r2SCAN predicts that TiTa3Si2 (Fmm2) has a λ_ep of 0.432 and a mean free path of electrons at 300 K of 4.290 nm.
r2SCAN predicts that cubic LiRhGa₂ (Fm3̄m, #225) (remark: doubtful: two programs disagree under PBEsol) has a λ_ep of 0.783. Experiment gives it an electron–phonon coupling constant of 0.52 (polycrystal, by McMillan's formula, inverted McMillan formula from Tc and the Debye temperature).
r2SCAN gives TaRhNi2 (I-4m2) (remark: doubtful) a λ_ep of 0.251.
PBEsol gives Ti6In2N (Fm-3m) (remark: doubtful) a λ_ep of 1.662 and a mean free path of electrons at 300 K of 1.674 nm.
r2SCAN gives orthorhombic W₂Nb (Cmmm, #65) (constrained to the W₂Mo lattice) a λ_ep of 0.200 and a mean free path of electrons at 300 K of 24.03 nm.
r2SCAN gives orthorhombic NbWSbP (Imm2, #44) a λ_ep of 0.362 and a mean free path of electrons at 300 K of 7.008 nm.
r2SCAN predicts that monoclinic TiWGeSi₃ (C2, #5) has a λ_ep of 0.365 and a mean free path of electrons at 300 K of 7.504 nm.
PBEsol gives orthorhombic TaCo (Cmcm, #63) a λ_ep of 0.317 and a mean free path of electrons at 300 K of 7.966 nm.
r2SCAN predicts that orthorhombic Ta₂NbIr (Ama2, #40) has a λ_ep of 0.262 and a mean free path of electrons at 300 K of 9.145 nm.
r2SCAN gives cubic PtPd₆Cu (Fm3̄m, #225) a λ_ep of 0.311 and a mean free path of electrons at 300 K of 7.681 nm.
PBEsol gives hexagonal TiAs (P6₃/mmc, #194) (under uniaxial strain of +4.5% in the [112̄0] direction) a λ_ep of 0.195 and a mean free path of electrons at 300 K of 6.621 nm.
r2SCAN predicts that orthorhombic Hf₂Zr₂CN₃ (Pmm2, #25) has a λ_ep of 0.654 and a mean free path of electrons at 300 K of 5.967 nm.
r2SCAN predicts that orthorhombic TaTiSi (Fmmm, #69) (constrained to the HfTiSi lattice) has a λ_ep of 0.414 and a mean free path of electrons at 300 K of 3.697 nm.
PBEsol gives orthorhombic NbMo₂Al (Ama2, #40) (constrained to the WMo₂Al lattice) a λ_ep of 0.636 and a mean free path of electrons at 300 K of 2.361 nm.
PBEsol gives orthorhombic TiGe₂ (Fddd, #70) (constrained to the TiSi₂ lattice) a λ_ep of 0.227 and a mean free path of electrons at 300 K of 15.01 nm.
PBEsol predicts that orthorhombic TaAl₂ (Cmcm, #63) has a λ_ep of 0.267 and a mean free path of electrons at 300 K of 12.08 nm.
r2SCAN gives orthorhombic Ta₂HfW₃ (Cmmm, #65) a λ_ep of 0.801 and a mean free path of electrons at 300 K of 5.332 nm.
r2SCAN predicts that orthorhombic Pt₂Au (Immm, #71) has a λ_ep of 0.472 and a mean free path of electrons at 300 K of 8.030 nm.
r2SCAN gives monoclinic AgCuZn₄ (C2/m, #12) a λ_ep of 0.327 and a mean free path of electrons at 300 K of 19.81 nm.
PBEsol predicts that Heusler NbRu2Ga (Fm-3m) (on the lattice of NbRu2Al) (remark: doubtful) has a λ_ep of 0.076 and a mean free path of electrons at 300 K of 30.19 nm.
PBEsol gives fluorite-type CoSi2 (Fm-3m) (+3% biaxial strain in the (110) plane, other dimensions held) a λ_ep of 0.439 and a mean free path of electrons at 300 K of 8.688 nm.
r2SCAN gives monoclinic ordered NbW₀.₅Mo₀.₅C₂ (Cm, #8) a λ_ep of 0.770 and a mean free path of electrons at 300 K of 2.752 nm.
PBEsol gives trigonal Zr₃WIn₂C₂ (P3m1, #156) (remark: doubtful) a λ_ep of 0.168.
PBEsol gives cubic Ba₂TiNbO₆ (Fm3̄m, #225) (at a pressure of 2 GPa) a λ_ep of 0.175 and a mean free path of electrons at 300 K of 14.95 nm.